Calculated properties

Crystal; Symmetry; measured; Theory; Result
CuFeSiO4; I-4; -; r2SCAN+rVV10; energy gain of the FM state over the most stable alternative spin configuration 8 meV per magnetic atom
Ti3AlC; Pm-3m; shear modulus 83.4 GPa (powder), Young's modulus 208.9 GPa (powder); DFT-r2SCAN; "shear modulus 109 GPa; elastic modulus 267 GPa"
NaFe3O6; R3; -; DFT-r2SCAN; ΔEf -1.53 eV/atom
UFeRuSi2; P4/nmm; -; DFT-r2SCAN; V/N 16.0 A^3/atom